Formula	Space group	System	Theory	Remark	Result	experiment
H6NiPdRb2	P-3m1	constrained to the K2PdNiH6 lattice	OFR2	doubtful: the gap is so narrow that the bands may be crossed or inverted	calculated Eg (direct) 0.065 eV	-
Fe7InN2	Fm-3m	(001) biaxial strain, ε = +1.5%	r²SCAN	-	electronic DOS in a window of about ±0.2 eV centered on the Fermi energy 0.661 states/eV per atom; spin polarisation of the electronic states near the Fermi level -77.60 %; largest local magnetic moment (spin contribution) 3.136 μ_B	-
Cu5Pt3	I-4m2	-	PET-OMat-S (machine-learned potential)	-	frequency of the lowest Γ-point optical mode (negative values denote imaginary frequencies) 84.52 cm-1	-
GePb3Se4	I4/mmm	-	GW (G0W0 from r²SCAN)	-	calculated Eg 0.7 eV	-
4H-elemental silver	P6_3/mmc	+2% uniaxial deformation along [11-20]	r²SCAN	-	unit cell dimension a 2.879 Å; c-axis length 9.538 Å; ρ 10.30 g/cm³; avg. NN distance rNN 2.879 Å; d_min(Ag–first shell) 2.879 Å; longest Ag–X distance (X = first-shell neighbor) 2.949 Å	unstrained Ag (P63/mmc): a = 2.886, c = 10 Å (diffraction); unstrained Ag (cubic, Fm-3m): density = 10.49 g/cm³
PtCo4Pd	P3m1	-	GGA-PBEsol	-	unit cell dimension a 2.603 Å; c-axis length 12.41 Å; ρ 12.24 g/cm³; avg. NN distance rNN 2.469 Å	-
Co6FeGa3	P2_1/m	+3% uniaxial deformation along [100]	HSE	-	net spin moment 1.2 μB per atom	-
AuPd4	I4/mmm	-	GGA-PBEsol	-	electronic DOS in a window of about ±0.2 eV centered on the Fermi energy 1.716 states/eV per atom	-
copper cadmium germanium sulfide (Cu2CdGeS4)	Ama2	-	r²SCAN	-	formation enthalpy -0.4 eV per atom	-
CoCu5Ni	Cm	-	r²SCAN	-	volume per atom 11 A^3/atom	-
magnesium antimonate (MgSb2O6)	P-42_1m	-	GGA-PBEsol	-	volume per atom 12 A^3/atom	MgSb2O6 (P42/mnm): volume = 10.97 Å³/atom (diffraction)
AlAs3Ga2	I-4m2	(001) biaxial strain, ε = +1.2%	r²SCAN	-	volume per atom 23 A^3/atom	-
Rb2YBiS4	P2/m	-	PET-OMAD-S (machine-learned potential)	-	GH 25.42 GPa; modulus of elasticity (Hill average) 63.63 GPa; VRH Poisson's ratio 0.252; longitudinal wave speed cL in a polycrystal 4.099 km s⁻¹; transverse sound velocity vt of the polycrystalline aggregate 2.361 km s⁻¹; Debye temperature ΘD from the average sound velocity 259.6 K	-
thorium nitride fluoride (ThNF)	R-3m	-	GGA-PBEsol	-	K0 147 GPa	-
As2La2MnS2Zn	P-4m2	-	MVS	-	largest local magnetic moment (spin contribution) 4.131 μ_B	-
Au5CoNi2	I4/mmm	-	SOGGA	-	volume per atom 14 A^3/atom	-
S3Se3Sn2Ta	P3m1	constrained to the TaPt2S3Se3 lattice	DFT-LDA	-	electronic DOS in a window of about ±0.2 eV centered on the Fermi energy 0.234 states/eV per atom	-
Ba2OS	Pmma	-	GGA-PBEsol	-	volume per atom 25 A^3/atom	-
BPt4U	P6/mmm	(11-20) biaxial strain, ε = +1%	PBEsol+SOC	-	net spin moment 0.3 μB per atom	-
FeNi	Pm-3m	constrained to the FePd lattice	GGA-PBEsol	-	avg. NN distance rNN 2.604 Å; average Ni-site bond length (8 nearest neighbors) 2.604 Å	-
BZO (BaZrO3)	I4/mcm	-	r²SCAN	doubtful	harmonic average of the effective mass of holes over crystal directions 1.327 m0	-
S2Sc2Te	P-3m1	-	GGA-PBEsol	-	ρ 4.224 g/cm³; avg. NN distance rNN 2.638 Å; unit cell dimension a 4.186 Å; c-axis length 7.295 Å; average Sc-site bond length (4 nearest neighbors) 2.550 Å	-
Zn3CdSi4As6Sb2	P1	-	GGA-PBEsol	-	volume per atom 23 A^3/atom	-
Ca2CrRh3	R-3m	-	SevenNet-0 (machine-learned potential)	-	volume per atom 18 A^3/atom	-